Simulation summary

According to HISS, tetragonal Zn₃P₂S₈ (space group P4̄n2) (structure relaxed at the r²SCAN level) has a calculated minimum direct energy gap of 3.96 eV. In the lab, Zn3P2S8 (P-4n2) shows a band gap of 3.12 eV (optical).
According to PET-OMat, Reuss's bound at 300 K, on a structure that the potential relaxed and DFT didn't, C16 Zr₂Ni (space group I4/mcm) has a bulk modulus B of 107 GPa. Measurements on it find a bulk modulus of 119 GPa (CuAl2 (C16) type, extrapolated to 0 K).